DFT results

At the PBE level, Hf2CoNi3Si4 in C222, orthorhombic (under biaxial strain of -2.25% in the (100) plane, other dimensions fixed) shows a mean distance to the nearest neighbour of 2.342 Å, a shortest distance from Ni to its first shell of neighbours of 2.226 Å and a longest distance from Ni to its first shell of neighbours of 2.235 Å. According to PET-MAD-S 1.6+D3(BJ) (machine-learned potential), GaIn2SbAs2 in I-4m2 has a formation energy of -0.29 eV per atom. At the r2SCAN level, 2H-tungsten diselenide in P6_3/mmc, hexagonal shows a mean electron effective mass of 0.48 electron masses. At the MACE-MPA-0 (machine-learned potential) level, CdSn2ZnO4 in I4mm, tetragonal (remark: doubtful: it includes the strain energy of another functional's geometry) shows a formation energy of -1.19 eV per atom. At the optB88-vdW level, HfSSe in P-3m1, trigonal shows a calculated smallest direct gap of 1.585 eV. At the PBE level, HfMn2Ni20P6 in Fm-3m, cubic shows a volume of 11.7 Å³ per atom. According to LDA, WZ gallium arsenide has a lowest optical phonon at the zone centre (negative if imaginary) of 55.03 cm⁻¹. At the r2SCAN level, HfTiO4 in P-421m (+1% uniaxial strain along [100], other dimensions held) (remark: doubtful) shows a mean electron effective mass of 3.35 electron masses. At the PBE level, Fe2Co2PtNi3 in Pmm2 shows a net magnetic moment of 1.42 μB per atom. At the WC level, hexagonal close-packed iridium (remark: doubtful: it includes the strain energy of another functional's geometry) shows an energy relative to the fcc structure of 81.68 meV/atom. According to PBE, zircon (ZrSiO4) (-3% axial strain in the [110] direction) has an energy relative to the unstrained cell of 4.857 meV/atom and a uniaxial stress, positive in tension of -4.421 GPa. According to PBE+D3(BJ), Ga2PBr in R3m, rhombohedral has an elastic constant C13 of 8.64 GPa, an elastic constant C33 of 31.11 GPa, an elastic constant C44 of 5.41 GPa and a Poisson's ratio (Hill average) of 0.283. According to PET-OMat-S (machine-learned potential), Nb4TaN5 in I4/mmm has an elastic constant C44 of 34.22 GPa and a Poisson's ratio (Hill average) of 0.363. At the HSE06@PBE level, an ultrathin sheet of MoW3S2Se6 (-1.5% in-plane biaxial strain) (remark: doubtful) shows an electron affinity of 3.14 eV. Experimentally, Zr (alpha (hcp), P63/mmc) has a bulk modulus of 93.55 GPa (hydrostatic synchrotron XRD in diamond anvil cell). At the PBEsol level, fcc zirconium shows a bulk modulus of 96 GPa. When unstrained BaTiO3 (R3m) is measured, the volume is 12.85 Å³/atom (diffraction). At the PET-MAD-S 1.6 (machine-learned potential) level, rhombohedral barium titanate ((0001) biaxial strain, ε = +1.6%) shows a volume of 13.4 Å³ per atom. At the EAM (force field) level, FePt3 in P4/mmm, tetragonal ((001) biaxial strain, ε = +0.5%) shows an energy relative to the unstrained cell of 0.562 meV/atom and a mean in-plane stress, positive in tension of 1.289 GPa. At the r2SCAN level, Cu4InBi in P-6m2, hexagonal (at p = 4 GPa) shows a change in volume of -4.236 %. At the PET-MAD-S 1.6 (machine-learned potential) level, ZrTa2Mo3C6 in P2/m, monoclinic ((001) biaxial strain, ε = +2.4%) shows a volume of 11.2 Å³ per atom. According to AM05, FePtSb in P-62m, hexagonal (remark: doubtful: it includes the strain energy of another functional's geometry) has a formation energy of 0.22 eV per atom. At the PET-OMat-S (machine-learned potential) level, half-Heusler ZrCoSb (remark: without LO-TO splitting) shows a highest zone-center phonon frequency of 228 cm⁻¹. At the PBE+D3(BJ) level, MgZnNI in R3m, rhombohedral (at p = 12 GPa) shows a volume of 14.8 Å³ per atom. In experiments on unstrained GaN (wurtzite, P63mc), the band gap is 3.4 eV (optical). According to HSE06@PBE, wurtzite GaN in P63mc (+4.5% shear strain between [1-100] and [0001]) has a calculated smallest direct gap of 3.079 eV. According to HSE06, Ca2HfVO6 in P4/mmm (remark: doubtful) has a largest spin moment on one atom of 0.766 μB.